| crystal | symmetry | case | experiment | theory | remark | result |
|---|---|---|---|---|---|---|
| MnFe2Si | Fm-3m | - | - | SevenNet-l3i5 (machine-learned potential) | - | lowest optical phonon at the zone centre (negative if imaginary) 158.3 cm⁻¹ |
| cubic Na<sub>3</sub>AsS<sub>4</sub> | P-43m | constrained to the Na<sub>3</sub>TaS<sub>4</sub> lattice | - | HSE06@PBE | - | calculated band gap 3.89 eV |
| monoclinic Cu<sub>2</sub>NiPt | C2/m | under biaxial strain of -1.5% in the (010) plane | - | PET-OMat-S (machine-learned potential) | - | volume 12.4 Å³/atom |
| trigonal Ga<sub>3</sub>Al<sub>3</sub>As<sub>5</sub>Bi | P3m1 | - | - | DFT-PBE | - | density 4.807 g/cm³; mean distance to the nearest neighbour 2.507 Å; lattice constant a 4.137 Å; lattice constant c 20.36 Å; mean distance from the Bi site to its 4 nearest neighbours 2.687 Å |
| ScGaGeSiO7 | P1 | -2% biaxial strain in the (001) plane | - | r2SCAN+D3(BJ)-ATM | - | hole mass (harmonic mean over directions) 1.750 m_e |
| B20 MnSi | - | uniaxial strain ∥ [111]: -0.8% | unstrained MnSi (P213): volume 11.82 Å³/atom (diffraction) | MACE-MPA-0 (machine-learned potential) | - | volume 11.7 Å³/atom |
| orthorhombic VZrN | Pmn2<sub>1</sub> | - | - | DFT-PBE | - | density 6.542 g/cm³; mean distance to the nearest neighbour 2.098 Å; lattice constant a 3.054 Å; lattice constant b 5.282 Å; lattice constant c 4.915 Å; mean distance from the V site to its 3 nearest neighbours 2.042 Å |
| InS | - | two-dimensional (2D) nanosheet, uniaxial strain ε<sub>yy</sub> = +1.6%, y in-plane and ⊥ shortest lattice vector | - | DFT (LDA) | - | electron affinity 4.73 eV |
| trigonal B<sub>2</sub>NAs | P3m1 | constrained to the B<sub>2</sub>NP lattice | - | DFT-r2SCAN | doubtful | density of states within about 0.2 eV of the Fermi level 0.038 states/eV per atom |
| orthorhombic ordered Ba<sub>0.5</sub>Ca<sub>0.5</sub>HfO<sub>3</sub> | Imm2 | - | - | MACE-MPA-0 (machine-learned potential) | - | volume 14.0 Å³/atom |
| hexagonal diamond Si | P6<sub>3</sub>/mmc | under biaxial strain of +1% in the (10-10) plane, other dimensions fixed | - | DFT-PBE | - | lowest optical phonon at the zone centre (negative if imaginary) 106.9 cm⁻¹ |
| rhombohedral AlLiTe<sub>2</sub> | R-3m | - | - | SevenNet-l3i5 (machine-learned potential) | - | elastic constant C44 13.91 GPa; Poisson's ratio (Hill average) 0.291; longitudinal speed of sound in a polycrystal 3.528 km/s; transverse speed of sound in a polycrystal 1.916 km/s; elastic Debye temperature 217.9 K |